Calculated properties

formula	space group	functional	theoretical minimum vertical band gap [eV]	experiment
rhombohedral ordered Cd0.5Zn0.5Se	R3m	PBEsol	0.629	Cd0.5Zn0.5Se (alloy, F-43m): band gap = 2.1 eV (experimental value quoted from Adachi's 2009 compilation)